Calculated properties

We ran HSE12 on the (100) surface of Sr2Cu2CoO2S2 (space group I4/mmm) (7.6 Å film) and found that its net magnetic moment μ is 0.3 μB/atom.
When Hf3Ti2W (space group Cmmm, no. 65) is calculated with HSE06, the enthalpy of formation is 0.2 eV atom⁻¹.
We ran HSE06 on HfZr4Zn (space group P4/mmm, no. 123) and found that its D(E) averaged from about 0.2 eV below to about 0.2 eV above EF is 1.031 states/eV per atom.
We ran HSE06 on a neutral missing Sn atom (V_Sn) (site 2 of 3) in CdSn5Te6 (space group C2/m, no. 12) (calculated in a cell of 36 atoms) and found that its calculated ε(lowest unoccupied) − ε(highest occupied) is 0.000 eV.
We ran HSE06 on CeFe2P2 (space group I4/mmm, no. 139) (remark: doubtful: it includes the strain energy of another functional's geometry) and found that its enthalpy of formation is -0.6 eV atom⁻¹.
When MgZnS2 (space group I-42d, no. 122) is calculated with HSE06, the calculated min. direct gap is 3.891 eV.
When a neutral Zn self-interstitial (Zn_i) in Cd2Zn4S3Se3 (space group P3m1, no. 156) (calculated in a cell of 48 atoms) is calculated with optB88-vdW, the largest single-site spin moment (m_max) is 0.000 Bohr magnetons.
When TlCuTiSe3 (space group P21/m, no. 11) is calculated with Hartree-Fock, the E_onset (α = 10 μm⁻¹) is 6.595 eV, the reflectance R at λ = 589 nm is 16.30 %, the n at 589 nm is 2.354, the k at 589 nm is 0.000, the n at 193 nm is 3.205 and the k at 193 nm is 0.011.
When In2STe2 (100) (space group Imm2, no. 44) (4.4 Å thick) is calculated with HSE12, the calculated band gap Eg is 2.8 eV.
We ran PBEsol on LaPtAu3 (space group Imm2, no. 44) and found that its average bond length from Pt to its 9 closest atoms is 2.920 angstrom.
When Sr2SnO4 (space group Pbam) is calculated with GW (G₀W₀@HSE06), the calculated widest DOS gap near the Fermi level EF is 4.756 eV and the calculated ε(lowest unoccupied) − ε(highest occupied) is 4.756 eV. In the lab, Sr2SnO4 (Cmce) shows an optical gap of 4.6 eV (roughly, at an unstated temperature, by optical absorption).
We ran mBEEF on a neutral missing Mo atom (V_Mo) (site 1 of 5) in WMo11 (space group Immm, no. 71) (W-rich environment, 24 atoms per supercell) (remark: doubtful: it includes the strain energy of another functional's geometry) and found that its ΔEf is 3.4 eV.
We ran PBEsol+DMFT on Zr3V3C (space group Fd-3m) and found that its largest paramagnetic-state d-shell local moment at long times is 0.461 Bohr magnetons and its max. d-shell μ_inst is 1.978 Bohr magnetons.
When a 2D sheet of VPO5 (space group P4/nmm, no. 129) (1-layer slab) is calculated with rVV10, the VBM depth below vacuum is 7.8 eV.
When a neutral Pd-on-Ti antisite (Pd_Ti) in Ti2MoPd (space group Fm-3m, no. 225) (calculated in a cell of 32 atoms) is calculated with mBEEF, the D(E) averaged from about 0.4 eV below to about 0.4 eV above EF is 0.639 states/eV per atom.
When VNiGa (110) (space group I4mm, no. 107) (15.1 Å thick) is calculated with LDA, the D(E) averaged from about 0.2 eV below to about 0.2 eV above EF is 0.862 states/eV per atom.
We ran PBEsol on KBaSb (space group P63/mmc, no. 194) and found that its Voigt–Reuss–Hill shear modulus is 14.46 GPa, its E_VRH is 36.37 GPa, its C11 is 45.66 GPa, its C12 is 24.81 GPa and its C13 is 9.23 GPa.
We ran PBEsol+DMFT on Fe7Co (110) (space group Fmmm, no. 69) (5.9 Å thick) and found that its calculated band gap Eg is 0.0 eV.
When the neutral H interstitial (H_i) in RbLiSnF6 (space group P312, no. 149) (calculated in a cell of 27 atoms) is calculated with PBEsol, the net spin magnetic moment per cell is 1 Bohr magnetons.
We ran PBEsol on BaSrHg4 (space group F-43m, no. 216) and found that its D(E) averaged from about 0.4 eV below to about 0.4 eV above EF is 0.661 states/eV per atom.
When a (110) film of Pt3Cu (about 10 Å thick ({100} on the underlying cubic axes), with Ti for the outermost Pt) is calculated with PBEsol, the D(E) averaged from about 0.2 eV below to about 0.2 eV above EF is 0.927 states/eV per atom, the spin polarization near the Fermi level is 14.91 % and the largest single-site spin moment (m_max) is 1.112 Bohr magnetons.
We ran PET-OMat-S (machine-learned potential) on a neutral Mg-on-Cd antisite (Mg_Cd) (site 2 of 5) in MgCd5HgTe7 (space group P1, no. 1) (28-atom supercell, elemental reference states) and found that its ΔEf is -0.8 eV.
When the (110) surface of BaPdIn (space group C2/m) (8.8 Å film) is calculated with r2SCAN+rVV10, the D(E) averaged from about 0.2 eV below to about 0.2 eV above EF is 0.641 states/eV per atom.
When CsNaZnS2 (space group C2/c, no. 15) is calculated with SCAN (remark: doubtful: it includes the strain energy of another functional's geometry), the enthalpy of formation is -1.2 eV atom⁻¹.